Computed values

r²SCAN+U gives PbTiO3 [Fd-3m] a theoretical density of 7.46 g/cm^3, a signed distance to the hull of all other phases (positive above) of 200 meV/atom and an electronic density of states at the Fermi level N(E$_F$) of 0.41 per eV per atom. As measured, PbTiO3 (P4mm) has a density of 7.9 g/cm³ (single crystal). DFT (PBEsol) gives A15 V$_3$Sb an atomic volume of 14.4 Å^3/atom. Measurements on it find a volume of 15.07 Å³/atom (diffraction).